Simulation summary

gallium phosphide GaP; DFT-PBE; static dielectric constant: 12.9; vs experiment: static permittivity = 11.1 (cubic)
Li2MgPb intermetallic (space group P6_3/mmc); PW91; formation energy from the elements: -0.24 eV/atom
titanium oxide TiO (space group P6_3/mmc); DFT-PBEsol; N(E) within ~0.2 eV of E_F: 0.400 states/eV per atom
zirconium molybdenum oxide ZrMo2O8, atomically thin sheet, +1.6% uniaxial strain in its plane, at right angles to a shortest lattice vector; MACE-MPA-0 (machine-learned potential); strain energy per atom: 1.121 meV per atom; uniaxial stress (tension positive): 0.808 N/m
anatase HfO2 (space group I4_1/amd); DFT-PBE; volumetric mass density: 8.238 g/cm³; mean distance to the closest neighbouring atom: 2.066 angstrom; lattice constant a: 4.005 angstrom; lattice constant c: 10.58 angstrom; mean distance d_avg of the 6 nearest atoms from the Hf site: 2.090 angstrom; vs experiment: HfO2 (phase not stated): density = 10.108 g/cm³ (X-ray diffraction)
Co2NiCu intermetallic (space group R3m); EAM (force field); B_0: 159 GPa
LiCu2 intermetallic (space group P-3m1); PET-OMat-S (machine-learned potential); B_0: 85 GPa
TaNb2P3 (space group Immm); DFT-r2SCAN; N(E) within ~0.2 eV of E_F: 0.640 states/eV per atom
lead tin bromide PbSnBr6 (space group R3); PBE+D3; theoretical energy gap: 1.36 eV
Pb3S2Se2Sn (space group Pmmm), -3% uniaxial strain along [100]; DFT-PBE; lattice constant a: 4.175 angstrom; cell parameter along the b axis: 6.078 angstrom; lattice constant c: 8.761 angstrom; volumetric mass density: 7.189 g/cm³; mean distance to the closest neighbouring atom: 3.010 angstrom; minimum first-shell coordination distance d_min of Pb: 3.018 angstrom
iridium platinum silicide IrPtSi2 (space group P2_1/m), +1% biaxial strain in the (010) plane; DFT-PBE; N(E) within ~0.2 eV of E_F: 0.139 states/eV per atom
indium aluminum nitride InAl4N5 (space group R-3m); DFT-PBEsol; static dielectric constant: 22.6
lanthanum yttrium iron oxide La3YFe4O12 (space group Im-3m), on the lattice of La3YAl4O12; DFT-PBEsol; net spin moment: 0.50 μB/atom
tungsten molybdenum oxide WMo3O12 (space group Pm); LDA+U; theoretical smallest valence-to-conduction band gap at the same k-point: 1.878 eV
RuPtNi2Al4 intermetallic (space group R-3m); SevenNet-0 (machine-learned potential); formation energy from the elements: -0.82 eV/atom
TaMoCo6 intermetallic (space group P4/mmm), at 10 GPa; EAM (force field); volume per atom: 11.7 A^3/atom
GeCr2SiTe6 (space group R3); DFT-HSE06; theoretical energy gap: 0.80 eV
CaSn2Pb intermetallic (space group P4/mmm); PET-OMat-S (machine-learned potential) (remark: without LO-TO splitting); top zone-centre optical mode: 162 cm-1
body-centered cubic Ti; DFT-PBE (remark: doubtful: the cell is unstable against strain in DFT); single-crystal elastic constant C11: 91.21 GPa; single-crystal elastic constant C12: 113.3 GPa; single-crystal elastic constant C44: 39.26 GPa
Pt; DFT-r2SCAN; volume per atom: 15.3 A^3/atom; vs experiment: volume = 15.08 Å³/atom (diffraction)
2H-Te2W (space group P6_3/mmc), -0.75% uniaxial strain along [1-100]; rVV10 (remark: without LO-TO splitting); top zone-centre optical mode: 231 cm-1
GaAl2Sb3 (space group P3m1), +2.4% uniaxial strain along [0001], other dimensions held; HSE06@PBE; theoretical smallest valence-to-conduction band gap at the same k-point: 0.845 eV
AuCu2 (space group P-3m1), -3% uniaxial strain along [0001], other dimensions held; PET-OMAD-S (machine-learned potential); strain energy per atom: 9.622 meV per atom; uniaxial normal stress (compression negative): -7.876 GPa
Co5Ag2Cu (space group P3m1); EAM (force field); B_0: 145 GPa
Sn (space group P6_3/mmc); PET-OMat-S (machine-learned potential); single-crystal elastic constant C44: 15.92 GPa; ν_VRH: 0.277; theoretical Vickers hardness (H_v, empirical model): 2.761 GPa; v_L (polycrystal): 3.324 km s⁻¹; transverse elastic wave velocity in the polycrystal: 1.848 km s⁻¹; Θ_D (elastic): 184.2 K; vs experiment: Sn (I41/amd): longitudinal speed of sound = 3.43 km/s, transverse speed of sound = 1.67 km/s (polycrystal, 295 K); Sn (body-centred tetragonal, I41/amd): Knoop hardness = 7 kgf/mm²; Sn (white, I41/amd): Debye temperature = 195 K (calorimetric, low-temperature limit); Sn (β (white), I41/amd): Poisson's ratio = 0.332
1T-HfSe2 (space group P-3m1), -3% biaxial strain in the (0001) plane; PBE+D3(BJ); lattice constant a: 3.604 angstrom; lattice constant c: 6.135 angstrom; volumetric mass density: 8.094 g/cm³; mean distance to the closest neighbouring atom: 2.649 angstrom; minimum first-shell coordination distance d_min of Se: 2.649 angstrom; maximum first-shell Se–neighbour separation r_max: 2.649 angstrom; vs experiment: unstrained HfSe2 (P-3m1): a = 3.747 Å, density = 7.46 g/cm³
rhombohedral Cl3CsGe (space group R3m), -0.75% biaxial strain in the (0001) plane; DFT-PBE (remark: without LO-TO splitting); top zone-centre optical mode: 225 cm-1; vs experiment: unstrained Cl3CsGe (R3m): highest zone-centre phonon = 237 cm⁻¹ (powder, unpolarised Raman)
SSeZr, atomically thin sheet, on the lattice of SnSSe; DFT-PBE; mean distance to the closest neighbouring atom: 2.625 angstrom; vertical height h between the lowest and highest atoms: 2.988 angstrom; mean distance d_avg of the 6 nearest atoms from the Zr site: 2.649 angstrom
vanadium selenide VSe2 (space group P-3m1); PBE+D3(BJ); net spin moment: 0.00 μB/atom
In2NSb (space group P3m1); DFT-PBE; volume per atom: 24.4 A^3/atom
Ti4Ru5Ni (space group P4/mmm); DFT-PBE (remark: doubtful: it includes the strain energy of another functional's geometry); formation energy from the elements: -0.49 eV/atom
scandium yttrium aluminum oxide ScYAl2O6 (space group P-3m1); SevenNet-l3i5 (machine-learned potential); volume per atom: 11.3 A^3/atom